Computed values

[HSE06+D3] LiYI2Br2 (No. 10): theoretical energy gap = 3.4 eV
[r²SCAN] Ta10MoWCo8 (I4/mmm): theoretical energy gap = 0.0 eV
[SCAN+rVV10] Nb2Mo4IrRh (Pm): D(E) averaged from about 0.4 eV below to about 0.4 eV above EF = 0.974 states/eV per atom
[HSE] Mg2ZnSSe2 (No. 36), (100)-oriented surface, 12.3 Å thick film: theoretical energy gap = 3.6 eV
[LC-ωPBE] Ba2Bi2O2Se3 (No. 12): theoretical largest Eg near the Fermi energy = 5.934 eV, theoretical energy gap between occupied and unoccupied states = 5.934 eV
[r²SCAN] In5AlP2As4 (No. 156), Ti at the In position (TiIn) (site 2 of 5), 20% Ti substitution: theoretical energy gap between occupied and unoccupied states = 0.000 eV
[SOGGA] MgVO3 (No. 63), Ru at the Mg position (Ru_Mg), substituted fraction x = 1/6: net spin magnetisation per cell = 6 μ_B, maximum spin magnetic moment on a single atom = 1.071 μ_B
[rSCAN] TiAl2 (I4/mmm), neutral Ti vacancy, 27-atom cell: D(E) averaged from about 0.4 eV below to about 0.4 eV above EF = 0.611 states/eV per atom
[mTASK] L12 Pt3Sn, (111)-oriented surface, 9.3 Å thick film: D(E) averaged from about 0.2 eV below to about 0.2 eV above EF = 0.727 states/eV per atom
[HSE] HfOsAs (No. 189), (10-10)-oriented surface, 16.9 Å thick film: D(E) averaged from about 0.2 eV below to about 0.2 eV above EF = 0.373 states/eV per atom
[GGA-PBEsol] sodium hexafluorostannate (No. 162), Hg at the Na position (HgNa), substituted fraction x = 1/6: theoretical largest Eg near the Fermi energy = 2.714 eV, theoretical energy gap between occupied and unoccupied states = 0.000 eV
[r²SCAN] LiTl2TiCl6 (No. 148), neutral vacancy on the Tl sublattice (VTl), 40-atom supercell (remark: doubtful): D(E) averaged from about 0.4 eV below to about 0.4 eV above EF = 0.204 states/eV per atom
[OFR2] MnPd5Bi (No. 123), neutral Mn on the Pd site (MnPd) (10-fold site), 28-atom supercell, elemental reference states (remark: doubtful: it includes the strain energy of another functional's geometry): E_f = 0.5 eV
[HSE] sodium bismuthide (No. 165), (0001)-oriented surface, 14.4 Å thick film: theoretical minimum direct band gap = 0.412 eV; vs measured: Na3Bi (bilayer (two triple layers), (001) oriented, P63/mmc): band gap = 0.41 eV (few layers, film, 2 layers, 5 K, scanning tunnelling spectroscopy)
[EV93] LuPd2Si (No. 62), (100)-oriented surface, 7.1 Å thick film: theoretical energy gap = 0.0 eV
[HSE] ordered Mg0.5Hg0.5Te (No. 31), Ag at the Hg position (AgHg), substituted fraction x = 1/8: theoretical largest Eg near the Fermi energy = 1.305 eV, theoretical energy gap between occupied and unoccupied states = 0.000 eV
[r²SCAN] InGaSe3 (No. 12), nanosheet, 1-layer slab: theoretical minimum direct band gap = 1.797 eV
[GGA-PBEsol] dicobalt boride (No. 140), F at the B position (FB), substituted fraction x = 1/8: substitution energy E_sub = 2.7 eV
[HSE] RuRh2Pd (R-3m), (10-10) surface, 7.7 Å film: theoretical energy gap = 0.0 eV
[N12-SX] low cristobalite (silica), (001)-oriented surface, 10.6 Å thick film: theoretical minimum direct band gap = 5.678 eV; vs measured: bulk SiO2 (P42/mnm): optical gap = 8.75 eV (single crystal, 290 K, optical absorption threshold)
[r²SCAN] Ti2Cd (No. 12): V/N = 18 Å³ per atom; vs measured: Ti2Cd (I4/mmm): volume = 18.36 Å³/atom (diffraction)
[r2SCAN+rVV10] Rb2OsF6 (No. 164), neutral F interstitial (F_i), 27-atom supercell (remark: doubtful: the cells may differ in a second way, such as a distortion that only some of them made, so their differences needn't come from the stated change): D(E) averaged from about 0.4 eV below to about 0.4 eV above EF = 0.161 states/eV per atom
[rMS-RPBEl] Li4OBr2 (No. 139), (100)-oriented surface, 3.9 Å thick film (remark: doubtful: it includes the strain energy of another functional's geometry): surface energy σ = 0.2 J m⁻²
[DFT-LDA] Hf4MoPd3 (No. 123): D(E) averaged from about 0.4 eV below to about 0.4 eV above EF = 0.879 states/eV per atom